First-principles data

## trigonal PoBiBr (space group P3m1, no. 156), +2% axial strain in the [11$\bar{2}$0] direction
rev-vdW-DF2 results
onset energy of strong light absorption (abs. coeff. 10/μm): 1.540 eV
R(589 nm): 49.07 %
index of refraction at 589 nm: 4.973
extinction coefficient κ (λ = 589 nm): 1.839
index of refraction at 193 nm: 0.738
extinction coefficient κ (λ = 193 nm): 0.844

## orthorhombic La$_{4}$GeSi$_{3}$ (space group Pmm2, no. 25), biaxial ε$_{∥}$ = +0.75%, (001) plane
HSE06 results
electronic DOS in a window of about ±0.2 eV centered on the Fermi energy: 0.664 states/eV per atom
elastic strain energy: 1.421 meV per atom
average in-plane stress (tensile positive): 1.206 GPa

## tetragonal Li$_{4}$UO$_{5}$ (space group I4/m, no. 87), biaxial ε$_{∥}$ = +1.5%, (001) plane
r2SCAN results
mean atomic volume: 10.2 Å³/atom

## Mg3MoN4 (space group Pmn21)
HSE06 results
remark: doubtful
CBM effective mass: 1.89 mₑ

## monoclinic LaYTa$_{2}$O$_{8}$ (space group P2, no. 3)
HSEsol results
calculated smallest valence-to-conduction band gap at the same k-point: 5.709 eV
median of the optical transition energies: 10.29 eV

## hexagonal strontium nickelate (space group P6$_{3}$/mmc, no. 194), P = 6 GPa
evGW@r²SCAN results
onset energy of strong light absorption (abs. coeff. 10/μm): 4.469 eV
R(589 nm): 16.70 %
index of refraction at 589 nm: 2.382
extinction coefficient κ (λ = 589 nm): 0.000
index of refraction at 193 nm: 1.304
extinction coefficient κ (λ = 193 nm): 1.635

## tetragonal HfTiSi$_{2}$O$_{8}$ (space group I$\bar{4}$m2, no. 119)
PBEsol results
low-frequency dielectric constant: 16.9

## Sn2Zn2TeSSe2 (space group P3m1), at 4 GPa
r²SCAN+rVV10 results
relative volume variation: -10.10 %

## ScTa2Ga4 (space group I4/mmm), on the lattice of ScV2Ga4
MACE-MPA-0 (machine-learned potential) results
bulk modulus B$_{0}$: 241 GPa

## hexagonal SrPtAg$_{4}$ (space group P$\bar{6}$m2, no. 187)
r2SCAN results
electronic DOS in a window of about ±0.2 eV centered on the Fermi energy: 0.294 states/eV per atom

## monoclinic Zr$_{4}$NiPt$_{3}$Ge$_{4}$ (space group Pm, no. 6)
r2SCAN results
mean atomic volume: 16.8 Å³/atom

## monoclinic FeCo$_{3}$Zn$_{3}$O$_{8}$ (space group C2/m, no. 12)
PBE+U results
calculated E$_{g}$ sampled on the k-grid (possibly larger than the full-zone gap, set to 0 when less than 0.1 eV): 0.00 eV

## orthorhombic nitrous oxide (space group Pnma, no. 62), P = 4 GPa
GLLB-SC results
remark: doubtful
m$_{h}$* (harmonic average over directions): 3.936 mₑ

## Al2STe2 (space group Imm2)
HSE06 results
ΔH$_{f}$: -0.74 eV per atom

## tetragonal Sn$_{2}$ZrO$_{4}$ (space group P4$_{2}$/mbc, no. 135)
r2SCAN results
mean atomic volume: 17.4 Å³/atom

## trigonal Mn$_{3}$Co$_{4}$Pt$_{3}$ (space group P3m1, no. 156)
r2SCAN results
electronic DOS in a window of about ±0.2 eV centered on the Fermi energy: 0.784 states/eV per atom
spin polarisation near the Fermi level: 6.96 %
largest on-site spin moment: 3.306 μB

## orthorhombic BaSrZr$_{2}$O$_{6}$ (space group Imm2, no. 44), -2% axial strain in the [100] direction
PBEsol results
mean atomic volume: 14.0 Å³/atom

## CuInTe2 (space group Pmn21)
B1WC results
remark: doubtful: it includes the strain energy of another functional's geometry
ΔE (vs. I$\bar{4}$2d phase): 54.14 meV per atom

## delta-hafnium nitride
r2SCAN results
transverse sound velocity v$_{t}$ of the polycrystalline aggregate: 3.549 km s⁻¹
Θ$_{D}$ (elastic): 518.2 K
measured: Debye temperature = 421 K (B1, calorimetric, computed per mole of metal atoms only, low-temperature specific heat)

## trigonal Mg$_{3}$Hg$_{3}$Se$_{5}$Te (space group P3m1, no. 156)
MACE-MPA-0 (machine-learned potential) results
bulk modulus B$_{0}$: 40 GPa

## GdCu2P2 (space group I4/mmm)
PBEsol results
mass density: 7.557 g/cm³
mean nearest-neighbour distance: 2.468 Å
cell length a: 3.776 Å
unit-cell edge length c: 10.67 Å
⟨d$_{NN}$⟩ (Cu site, 4-fold coordination): 2.345 Å

## half-Heusler NiMnSb, biaxial ε$_{∥}$ = +1.5%, (001) plane
PBEsol results
mean atomic volume: 16.7 Å³/atom
measured: unstrained NiMnSb (F-43m): volume = 17.35 Å³/atom (diffraction)

## trigonal W$_{2}$Mo$_{2}$CrN$_{5}$ (space group P3m1, no. 156), P3m1 site ordering, fraction of unlike pairs = 14%
PBEsol results
ΔH$_{f}$: -0.45 eV per atom

## SnC9Si2 (space group P-4m2), +2.4% uniaxial strain along [110]
r2SCAN results
electronic DOS in a window of about ±0.4 eV centered on the Fermi energy: 0.031 states/eV per atom
elastic strain energy: 6.173 meV per atom
axial stress under uniaxial loading (tensile positive): 9.846 GPa